When LiCu2P2 (I4/mmm) is measured, the volume is 14.43 Å³/atom (diffraction).
Task: estimate the r2SCAN+rVV10 result for the lithium copper phosphide LiCu$_{2}$P$_{2}$ in I4/mmm, no. 139.
Answer: volume 14.0 Å³ per atom

Task: estimate the r2SCAN (on a learned potential's structures, which DFT didn't relax again where its forces were small, with any size correction from that potential's own relaxations) result for spinel CdAl2O4 in Fd-3m (ion: O, by: vacancy, directions: 1).
Answer: migration barrier for O by vacancies 0.48 eV

Task: estimate the RPBE with the computational hydrogen electrode result for a slab of palladium on iridium (111) subjected to −1 percent strain.
Answer: overpotential of oxygen reduction 0.640 V

Q: What does r2SCAN+rVV10 give for the cesium cadmium oxide Cs$_{2}$Cd$_{2}$O$_{3}$ in C2/m, no. 12?
A: The density is 5.92 g/cm³ and the cohesive energy is 3.12 eV/atom.

Task: estimate the DFT-r2SCAN result for EuPtSi in P213 (remark: the magnetic order is undecided).
Answer: largest atomic moment 6.80 μB, magnetisation 1.22 T, size of the spin polarisation at Fermi level 68 % and lead of parallel spins over the best other order 2 meV per magnetic atom

Task: estimate the r2SCAN+rVV10 result for LuBiCl6 in R-3.
Answer: net magnetic moment 0.00 μB per atom

Q: What does DFT-r2SCAN give for the magnesium nickel boride Mg$_{2}$Ni$_{6}$B in Fm$\bar{3}$m, no. 225?
A: The formation energy is -0.23 eV per atom.

Q: What does TASK give for diamond cubic Si in Fd-3m?
A: The theoretical excess of the least direct gap over the band gap in TASK is 1.75 eV.

Task: estimate the DFT-r2SCAN result for a (110)-oriented surface of BaAl$_{4}$ intermetallic in I4/mmm, no. 139.
Answer: work function 3.46 eV

Task: estimate the DFT-r2SCAN result for full-Heusler YPd$_{2}$Sn.
Answer: formation energy -0.89 eV per atom

Task: estimate the DFT-PBE result for a (111)-oriented surface of YRu intermetallic in Pm$\bar{3}$m, no. 221.
Answer: surface energy 1.38 J/m²

Q: What does r2SCAN+rVV10 give for a (100)-oriented surface of HfZrTe2O8 in #4?
A: The semilocal electron affinity is 1.29 eV and the semilocal ionisation energy is 5.16 eV.

Task: estimate the DFT-HSE06 result for the cesium hafnium oxide Cs$_{2}$HfO$_{3}$ in Cmcm, no. 63.
Answer: theoretical least direct gap 2.42 eV, density 5.97 g/cm³ and energy above competing phases 128 meV/atom

Task: estimate the r2SCAN, against HSE06's band edges result for a Li-for-Mg substitution (LiMg) in magnesium rhodium tantalum oxide Mg$_{2}$RhTaO$_{6}$ in R3, no. 146.
Answer: defect's acceptor level, above the valence-band top 0.98 eV and defect's deepest level, from the nearer band edge 0.98 eV

Task: estimate the r2SCAN+rVV10 result for calcite LuBO$_{3}$ in R$\bar{3}$c, no. 167.
Answer: net magnetic moment 0.00 μB per atom

Q: What does DFT-r2SCAN give for Ni3GaAl2 in P-3m1?
A: The volume is 11.8 Å³ per atom.